corundum-type In2O3 [R-3c] by DFT (PBEsol) → theoretical energy band gap 1.09 eV; vs measured: optical gap 3.7 eV (corundum (α))
tetragonal perovskite TiBaO<sub>3</sub> by GW (G0W0 from LDA) → theoretical energy band gap 3.41 eV; vs measured: band gap 3.2 eV
Pt<sub>3</sub>Ti<sub>2</sub>Se<sub>10</sub> [P-3m1, no. 164], -1.5% biaxial strain in the (11-20) plane by PBE+D3(BJ) → theoretical energy band gap 0.00 eV
RbCs<sub>2</sub>F<sub>3</sub> [I4/mmm, no. 139], +2.4% biaxial strain in the (110) plane by PBE0@PBE → theoretical energy band gap 7.75 eV
BiGaAg<sub>3</sub>Ni<sub>3</sub> [Pmm2, no. 25], at 5 GPa by DFT (PBE) → theoretical energy band gap 0.00 eV
SnNaIBr<sub>2</sub> [P4/mmm, no. 123] by DFT (PBEsol) → theoretical energy band gap 0.00 eV
Sn<sub>2</sub>GeSiO<sub>8</sub> [C2, no. 5] by PBE0@PBE → theoretical energy band gap 5.19 eV
Zr<sub>2</sub>Br<sub>5</sub>Cl<sub>3</sub> [P1, no. 1] by DFT (PBEsol) → theoretical energy band gap 2.75 eV
SnZrSr<sub>2</sub>O<sub>6</sub> [P4/m, no. 83], +1% biaxial strain in the (110) plane by GLLB-SC → theoretical energy band gap 5.89 eV
Ba2ZrPbO6 [P4/mmm] by DFT (r2SCAN) → theoretical energy band gap 1.50 eV
Mg3SeTe2 [Imm2], +2.25% biaxial strain in the (010) plane by DFT (LDA) → theoretical energy band gap 2.05 eV
MoTiNbN<sub>3</sub> [Amm2, no. 38], +1.6% biaxial strain in the (001) plane by DFT (LDA) → theoretical energy band gap 0.00 eV
Sn<sub>4</sub>Cu<sub>3</sub>Au<sub>4</sub>Pd [C2/m, no. 12], at 6 GPa by DFT (LDA) → theoretical energy band gap 0.00 eV
Sn<sub>2</sub>S<sub>3</sub>Se, two-dimensional (2D) nanosheet by hybrid DFT (HSE06) → theoretical energy band gap 1.84 eV
zinc-blende SnC by DFT (LDA) → theoretical energy band gap 0.95 eV
w-BN [P6<sub>3</sub>mc, no. 186] by GW (G0W0 from PBE) → theoretical energy band gap 6.87 eV; vs measured: BN (hexagonal, P63/mmc): band gap 5.96 eV (quasi-direct)